GeHf$_{2}$Te$_{2}$ (space group R-3m) by DFT-r2SCAN → mean atomic volume 27 Å³ per atom
Cs$_{2}$N$_{4}$SiW (space group F-43m) by DFT-r2SCAN → mean atomic volume 18 Å³ per atom
H$_{24}$K$_{2}$Mg$_{7}$Na$_{6}$Zn (space group R-3) by DFT-r2SCAN → mean atomic volume 11 Å³ per atom
alpha-platinum(IV) oxide (space group P-3m1) by r²SCAN+rVV10 → mean atomic volume 11 Å³ per atom
O$_{11}$P$_{2}$W$_{2}$ (space group Pnma) by r²SCAN+rVV10 → mean atomic volume 14 Å³ per atom
Pb15TcO16 (space group P4mm) by r²SCAN+rVV10 → mean atomic volume 20 Å³ per atom
Bi$_{5}$Cl$_{2}$Se$_{2}$Te$_{4}$ (space group R-3m) by r²SCAN+rVV10 → mean atomic volume 32 Å³ per atom
Cd$_{5}$Cu$_{2}$GaS$_{8}$ (space group P-42m) by DFT-r2SCAN → mean atomic volume 23 Å³ per atom
ZrTiSe4 (space group P2/m) by r²SCAN+rVV10 → mean atomic volume 24 Å³ per atom; vs experiment: volume = 23.13 Å³/atom (diffraction)
TmZrGe4 (space group Amm2) by DFT-r2SCAN → mean atomic volume 19 Å³ per atom
Fe$_{7}$InPbS$_{32}$Sc$_{15}$ (space group Cm) by DFT-r2SCAN → mean atomic volume 21 Å³ per atom
LiGaMo4O8 (space group F-43m) by r²SCAN+U → mean atomic volume 12 Å³ per atom